Ti₇Ir (P2/m) by r²SCAN → electronic DOS in a window of about ±0.2 eV centered on the Fermi energy 1.429 states/eV per atom, relative energy E_rel (reference: Fm-3m structure) -115.2 meV per atom
Al₄CuAg₂Ir (P3m1), biaxial ε_∥ = +1%, (0001) plane by HSE06 → computed E_gap 0.00 eV
Co₈Fe (I4/mmm), [100] axis strained by +1.6%, remaining dimensions unchanged by MEAM (force field) → energy difference ΔE with respect to the unstrained lattice 2.854 meV per atom, uniaxial normal stress (compression negative) 4.999 GPa
reidite (ZrSiO₄) (I4₁/a), biaxial ε_∥ = +0.75%, (110) plane by HSE06+BSE → ground-state direct-exciton binding energy 0.791 eV, energy of the first bright exciton 5.305 eV, BSE refractive index at 589 nm 2.116 [lab value: unstrained ZrSiO4 (phase not stated): refractive index = 1.97 (at 589 nm)]
CrCsO₂ (Fd-3m) by LDA → electronic DOS in a window of about ±0.2 eV centered on the Fermi energy 0.490 states/eV per atom, spin polarisation near the Fermi level 92.78 %, largest atomic spin magnetic moment 2.706 μB
Nb8Mn (I4/mmm) by r²SCAN → bulk modulus K 184 GPa
RuW (Pm-3m), at the lattice parameters of TiRu by mBEEF → electronic DOS in a window of about ±0.2 eV centered on the Fermi energy 1.247 states/eV per atom, ⟨v_F⟩ 4.760 10⁵ m/s, spin polarisation near the Fermi level 25.77 %, largest atomic spin magnetic moment 0.611 μB
Al₄InP₄N (Imm2) by GFN1-xTB (tight binding) → polycrystalline shear modulus in the Voigt-Reuss-Hill approximation 32.02 GPa, VRH Young's modulus 83.70 GPa, isotropic Poisson ratio (VRH) 0.307, empirical-model Hv 4.835 GPa, v_L (polycrystal) 6.267 km s⁻¹, polycrystalline transverse sound velocity 3.307 km s⁻¹
Bi₂Te₃ (Fdd2), biaxial ε_∥ = -1%, (100) plane by PBEsol → volume 33.9 Å^3/atom [lab value: unstrained Bi2Te3 (R-3m): volume = 33.95 Å³/atom (diffraction)]
MoV₂O₈ (Cmm2), biaxial ε_∥ = +2%, (010) plane by r²SCAN → longest center-to-vertex distance in the V coordination polyhedron 1.973 Å, lattice strain Δd/d_0 of the (010) planes -1.109 %
C₄H₂N₁₀O₇ (Pc) by PET-OMAD-S+D3(BJ) (machine-learned potential) → volume 10.9 Å^3/atom [lab value: volume = 10.80 Å³/atom (173 K, diffraction)]
CaLiBN₂ (I-4m2) by AM05+U → lowest optical-branch frequency at the BZ center (negative for an imaginary mode) 114.9 1/cm, ε_∞ (isotropic average) 3.146, directionally averaged long-wavelength refractive index 1.774, refractive index difference n_e − n_o 0.199
NbS (I4₁md) by MACE-MPA-0 (machine-learned potential) → C44 72.35 GPa, isotropic Poisson ratio (VRH) 0.359, v_L (polycrystal) 7.723 km s⁻¹, polycrystalline transverse sound velocity 3.624 km s⁻¹, θ_D^el 486.9 K
IrF₄ (Fdd2), P = 2.5 GPa by LDA (remark: doubtful: the smearing may have much effect on the result) → magnetic moment 0.21 μ_B/atom
Bi₂CoLa₄ (I4/mmm) by HSE06 → electronic DOS in a window of about ±0.2 eV centered on the Fermi energy 0.647 states/eV per atom
BiPu₄Sb₃ (Pm-3m) by v2-sregTM → magnetic moment 2.50 μ_B/atom
Ba4SiGe3 (Cm), -1.6% uniaxial strain along [010] by PBEsol → electronic DOS in a window of about ±0.2 eV centered on the Fermi energy 0.369 states/eV per atom, energy difference ΔE with respect to the unstrained lattice 1.655 meV per atom, uniaxial normal stress (compression negative) -1.039 GPa
Zn₃HgS₄ (P3m1), biaxial ε_∥ = +1%, (0001) plane by HSE06 → conduction-band effective mass 0.18 m_0
C₁₃H₆F₄O₄S (P2₁2₁2₁) by SevenNet-0+D3(BJ) (machine-learned potential) → ΔH_f -0.50 eV per atom
K4Cd4As2BiSb (I4mm) by r2SCAN+SOC → ΔH_f -0.50 eV per atom
Ta₂Ge (I4/mcm) by HSE06 → ΔH_f -0.40 eV per atom
BaNi4InO7 (F-43m) by rMS-RPBEl → magnetic moment 0.69 μ_B/atom
ScHg₂RbTe₄ (I222), [010]–[100] shear strain: +2.25% by HSE06 → computed E_gap 2.06 eV
α-Pd₃Nb, +2.4% (001) biaxial strain, out-of-plane dimension fixed by PBEsol → electronic DOS in a window of about ±0.2 eV centered on the Fermi energy 0.504 states/eV per atom, ⟨v_F⟩ 4.327 10⁵ m/s, energy difference ΔE with respect to the unstrained lattice 24.85 meV per atom, mean in-plane normal stress in the tension-positive convention 10.64 GPa
Ir₄Co₃ (I4/mmm) by MACE-MPA-0 (machine-learned potential) → lowest optical-branch frequency at the BZ center (negative for an imaginary mode) 65.28 1/cm
cubic ScB₁₂, P = 1.5 GPa by BEEF-vdW → electronic DOS in a window of about ±0.4 eV centered on the Fermi energy 0.081 states/eV per atom
rock-salt YN, biaxial ε_∥ = -0.5%, (111) plane by PBEsol → energy difference ΔE with respect to the unstrained lattice 0.946 meV per atom, mean in-plane normal stress in the tension-positive convention -1.946 GPa
TiSe2 (P63mc) by r2SCAN+D3(BJ) → volume 22.2 Å^3/atom [lab value: TiSe2 (P-3m1): volume = 21.80 Å³/atom (diffraction)]
AlSn₃La₁₂ (P4/mmm) by LDA → electronic DOS in a window of about ±0.4 eV centered on the Fermi energy 1.115 states/eV per atom
AlTlAgLiS₄ (I-4) by HSE06 (remark: doubtful) → harmonic average of the effective mass of holes over crystal directions 1.420 m_0
BaNiCu2 (R3m), -2% biaxial strain in the (0001) plane by MACE-MPA-0 (machine-learned potential) → volume 21.0 Å^3/atom
Sn₂Co₄Mo₃ (P-3m1) by PBEsol → magnetic moment 0.64 μ_B/atom